Computed values

MS-PBEl gives tetragonal Sc2RhNi [#123] a formation energy from the elements of -0.74 eV atom⁻¹. DD-PBE0 gives trigonal AlBNP [#156] (-2% uniaxial strain parallel to [1-100]) a computed bandgap of 1.86 eV. PET-OMAD-S (machine-learned potential) predicts that tetragonal MgO (magnesia) [#136] (-1% uniaxial strain parallel to [110]) has a V/N of 12.4 Å³/atom. Measurements on unstrained MgO (Fm-3m) find a volume of 9.44 Å³/atom (diffraction). SevenNet-0+D3(BJ) (machine-learned potential) gives trigonal KCdSbCl6 [#149] ((0001)-plane biaxial strain: -3%, cell clamped out of plane) a strain energy of 9.693 meV atom⁻¹ and an average in-plane stress (tensile positive) of -1.837 GPa.